Benchmark for Na2UO2(P2O7) (Pna21)

Volume
- calculated, r²SCAN: 13.42 Å³/atom
- expt.: 13.42 Å³/atom (diffraction)